Computed values

[DFT-r2SCAN] Mg4Ti2O3N3 (P-3m1, no. 164): cell volume per atom = 9.4 Å³ per atom
[DFT-HSE06] Te5S (C2, no. 5): cell volume per atom = 35.5 Å³ per atom
[DFT-r2SCAN] Pt4SeS3 (P-4m2): cell volume per atom = 19.4 Å³ per atom
[HSEsol] zinc-blende germanium carbide (F-43m, no. 216): cell volume per atom = 11.7 Å³ per atom
[DFT-r2SCAN] AuIn2 (R-3m, no. 166): cell volume per atom = 24.5 Å³ per atom [experimental value: AuIn2 (Fm-3m): volume 22.91 Å³/atom (diffraction)]
[DFT-r2SCAN] Sc3Mg7N2 (P-3m1, no. 164): cell volume per atom = 19.2 Å³ per atom
[r2SCAN+rVV10] Sc27Os9C34 (Cm, no. 8): cell volume per atom = 11.8 Å³ per atom
[r2SCAN+rVV10] Tl2Hg3S4 (C2/c, no. 15): cell volume per atom = 25.4 Å³ per atom [experimental value: volume 25.07 Å³/atom (293 K, diffraction)]
[DFT-r2SCAN] beta-bismuth trioxide: cell volume per atom = 17.4 Å³ per atom [experimental value: volume 16.91 Å³/atom (diffraction)]
[DFT-r2SCAN] Ta2MoO6 (P42/mnm, no. 136): cell volume per atom = 11.8 Å³ per atom
[revTPSS] CrRe4N3 (P-6m2, no. 187): cell volume per atom = 10.5 Å³ per atom
[r2SCAN+U] Ni11O12 (P-3m1, no. 164): cell volume per atom = 9.4 Å³ per atom
[DFT-r2SCAN] NaSrBr3 (R3c, no. 161): cell volume per atom = 33.8 Å³ per atom
[DFT-r2SCAN] Ni2FeO4 (Fd-3m): cell volume per atom = 9.8 Å³ per atom
[DFT-HSE06] BiAs3O6 (P4332, no. 212): cell volume per atom = 18.4 Å³ per atom
[DFT-r2SCAN] SrCa6Pd3O12 (C2): cell volume per atom = 12.8 Å³ per atom